formula	space group	functional	volume [Å³/atom]	experiment
Zr2N2IBr	Ama2	r²SCAN+rVV10	23.9	-
Cs6InPb8	R-3	r²SCAN+rVV10	47.2	-
Ca3Zn2Ga2	C2/m	r²SCAN+rVV10	23.0	-
K3Pb3BiO6	R3	DFT (r2SCAN)	23.5	-
Si(OH)F3	C222_1	DFT (r2SCAN)	8.8	-
Y2Os3Be	R-3m	DFT (r2SCAN)	17.0	-
InOBr	P4/nmm	vdW-DF3-opt2	19.5	-
ErSc3O6	Cc	DFT (PBEsol)	12.3	-
RbIn4Br5	P4/mmm	r²SCAN+rVV10	30.9	-
YZnGa	P-6m2	DFT (LDA)	18.7	-
BaIn2Pb2	I4/mmm	DFT (PBEsol)	32.8	-
TaNbSn	Pnma	DFT (r2SCAN)	19.0	-
Ni3Zn2	I4/mmm	DFT (r2SCAN)	11.3	-
rhombohedral BiI3	R-3	r²SCAN+rVV10	42.9	volume 42.23 Å³/atom (diffraction)
Li5NBr2	Immm	DFT (r2SCAN)	17.2	-
CsCu6P2	P4/mmm	r²SCAN+rVV10	17.5	-
Pd3Pb2Se2	R-3m	DFT (PBEsol)	20.9	-
Be2PH2Cl3	C2	DFT (r2SCAN)	18.0	-
DyHS	P-6m2	DFT (r2SCAN)	15.1	-
Tl2Pb(SeO4)2	R-3m	r²SCAN+rVV10	16.0	-
LaAuSn3	I4mm	DFT (r2SCAN)	27.1	-
KAgBi3	I4mm	DFT (r2SCAN)	33.6	-
GaGe2Te3	P3m1	r²SCAN+rVV10	28.7	-
YScRu4B4	F222	DFT (r2SCAN)	13.9	-
ZnAsP	Pna2_1	DFT (r2SCAN)	21.4	-
Mo3Se2S4	Amm2	DFT (r2SCAN)	22.3	-
rock-salt YSe	Fm-3m	r²SCAN+rVV10	23.6	volume 23.19 Å³/atom (diffraction)
Cs2P3	Fmmm	DFT (r2SCAN)	36.3	volume 35.29 Å³/atom (diffraction)
InSnTe2	R-3m	DFT (r2SCAN)	31.2	-
CsBeNbO4	P21	DFT (r2SCAN)	16.5	-
NaLiTl2S4	I-4m2	DFT (r2SCAN)	21.6	-
Pb2SbI	R-3m	r²SCAN+rVV10	35.6	-